Q: What does PBEsol give for Cd5 Mg1 Se3 Te3 [P3m1]?
A: The average volume per atom is 30.8 Å³ per atom.

Experiment gives CdS (P63mc) a volume of 25.12 Å³/atom (diffraction).
Task: estimate the AM05 result for hexagonal CdS.
Answer: average volume per atom 25.3 Å³ per atom

Task: estimate the r2SCAN result for C1 N2 S1 Sr6 [P4/mmm].
Answer: average volume per atom 25.0 Å³ per atom

Q: What does PBE+D3(BJ) give for ordered PtS₁.₂₅Se₀.₇₅ [Cm] (P = 4 GPa)?
A: The average volume per atom is 18.2 Å³ per atom.

Q: What does PBE give for Ta2Mo2Ge3Si5 [Amm2]?
A: The average volume per atom is 14.9 Å³ per atom.

Experimentally, As1 Nb1 (I41md) has a volume of 17.39 Å³/atom (diffraction).
Task: estimate the r2SCAN result for As1 Nb1 [I4₁md].
Answer: average volume per atom 17.6 Å³ per atom

Q: What does r2SCAN give for O3 Ru1 Ti1 [R3c] (P = 5 GPa)?
A: The average volume per atom is 10.1 Å³ per atom.

Q: What does PBE give for AgLiSb2F12 [R-3m] (at 7.5 GPa)?
A: The average volume per atom is 15.5 Å³ per atom.

Experiment gives unstrained CuScO2 (P63/mmc) a volume of 12.78 Å³/atom (200 K, diffraction).
Q: What does rigid-ion Morse (force field) give for hexagonal delafossite CuScO₂ (under biaxial strain of -3% in the (0001) plane)?
A: The average volume per atom is 12.1 Å³ per atom.

Q: What does PBE+D3(BJ) give for ordered GaSe₀.₅S₀.₅ [P6̄m2]?
A: The average volume per atom is 22.9 Å³ per atom.

Experimentally, NbSi2 (P6222) has a volume of 14.60 Å³/atom (diffraction).
Task: estimate the MACE-MPA-0 (machine-learned potential) result for C40 NbSi2 [P6222].
Answer: average volume per atom 14.7 Å³ per atom

Q: What does PET-OMat-S (machine-learned potential) give for Fe2 Mn2 N1 [Cmmm] (-2.25% [001] uniaxial strain)?
A: The average volume per atom is 10.3 Å³ per atom.